DFT results

Within GW (G0W0 from HSE06), CuPt-ordered InGaAs2 in R3m is found to have a calculated band gap Eg of 0.71 eV. Measurements on Ga0.5In0.5As (alloy) find a band gap of 0.8 eV (polycrystal, 100 K, direct, n = 5e16 to 2.5e18 cm-3, photoconductivity).
L12 NpGa3 was studied in GGA-PBEsol, where its calculated band gap Eg equals 0.00 eV.
Ga5P2AsSb2 in I-4m2, tetragonal (ε_biax = -1% in the (001) plane) was studied in HSE, where its calculated band gap Eg equals 1.07 eV.
Within HSE, Na4Cu2PSb in Amm2, orthorhombic is found to have a calculated band gap Eg of 1.22 eV.
Within revTPSS, InGaMgO4 in R3m, rhombohedral (ε_biax = -0.8% in the (0001) plane) is found to have a calculated band gap Eg of 2.10 eV.
Within HSE, Sc2TiZnN in P4/mmm is found to have a calculated band gap Eg of 0.00 eV.
AgIn2AsS4 in Pmn2_1, orthorhombic was studied in HSE, where its calculated band gap Eg equals 0.00 eV.
Within MN12-SX, K2CdZnF6 in Fm-3m, cubic is found to have a calculated band gap Eg of 5.36 eV.
C6H6IP in P2_1/m, monoclinic (-0.8% [010] uniaxial strain) was studied in HSE06+D3, where its calculated band gap Eg equals 3.59 eV.
Within GGA-PBEsol, Mn2B3 in Cmcm, orthorhombic (AFM, alternating (001) planes) is found to have a calculated band gap Eg of 0.00 eV.
Within RS-DDH, zinc-blende BeS in F-43m, cubic (ε_biax = -1% in the (001) plane) is found to have a calculated band gap Eg of 4.25 eV. As measured, unstrained BeS (F-43m) has a band gap of 5.5 eV.
Within HSE, FeTlO3 in R-3, rhombohedral (applied [1-100]–[11-20] shear of +2.25%) is found to have a calculated band gap Eg of 0.00 eV.
Within HSE06+D3, Nb2Re2S7Te in Pm, monoclinic is found to have a calculated band gap Eg of 1.07 eV.
Within HSE, Ca2HfNbSe6 in P4/mmm, tetragonal is found to have a calculated band gap Eg of 0.00 eV.
Within evGW0@r²SCAN, InAl3PAs3 in Pmm2 is found to have a calculated band gap Eg of 2.00 eV.
Within HSE, delafossite PdCoO2 in R-3m, rhombohedral (applied [1-100]–[0001] shear of +3%) is found to have a calculated band gap Eg of 0.00 eV. In experiments on unstrained PdCoO2 (delafossite, R-3m), the band gap is 0 eV (metallic, no gap).
CdGaAsSe in R3m was studied in M06-SX, where its calculated band gap Eg equals 1.09 eV.
Within HSE, InGa6P4Sb3 in Cm (+1.5% uniaxial strain along [010], other dimensions held) is found to have a calculated band gap Eg of 0.75 eV.
NbW3Mo in Fmm2 (at 2 GPa) was studied in r²SCAN, where its calculated band gap Eg equals 0.00 eV.
Within HSE, Hg4PbSe4Te in Imm2 is found to have a calculated band gap Eg of 0.48 eV.
ZrPt5Co2 in I4/mmm, tetragonal (AFM, alternating (100) planes) was studied in HSE, where its calculated band gap Eg equals 0.00 eV.
Within HSE, KIF in I4/mmm is found to have a calculated band gap Eg of 2.22 eV.
Within M06-SX, Pd6Si in P4/mmm, tetragonal is found to have a calculated band gap Eg of 0.00 eV.
BePb3S4 in I-42m (on the lattice of BeHg3S4) was studied in r²SCAN, where its calculated band gap Eg equals 0.00 eV.
BaLaKS3 in Cmcm, orthorhombic was studied in HSE (remark: doubtful: the cell's symmetry or starting geometry may have kept it from a lower structure), where its calculated band gap Eg equals 2.90 eV.
Within r²SCAN, W2MnPtNi2 in P4mm, tetragonal (ε_biax = -1.6% in the (100) plane) is found to have a calculated band gap Eg of 0.00 eV.
Within HSE, ordered Mo0.5W0.5Al5 in P312, trigonal is found to have a calculated band gap Eg of 0.00 eV.
SnPb3O6 in R3, rhombohedral was studied in DD-PBE0, where its calculated band gap Eg equals 3.00 eV.
Within HSEsol, La4RuZn3 in Pmm2, orthorhombic is found to have a calculated band gap Eg of 0.00 eV.
Within r²SCAN, Cr2NiGe in P4/mmm, tetragonal is found to have a calculated band gap Eg of 0.00 eV.
Within HSE, FeB-type TiB (ε_biax = -2.4% in the (010) plane) is found to have a calculated band gap Eg of 0.00 eV. Experiment gives unstrained TiB (Pnma) a band gap of 0 eV (a metal, no gap).
Within HSE, VW3S4Te4 in P3m1, trigonal is found to have a calculated band gap Eg of 0.00 eV.